First-principles data

In the lab, unstrained C (Fmmm) shows a volume of 8.74 Å³/atom (diffraction). Within LDA, orthorhombic C (Fmmm) (-1% [100] uniaxial strain) is found to have an atomic volume of 8 A^3/atom.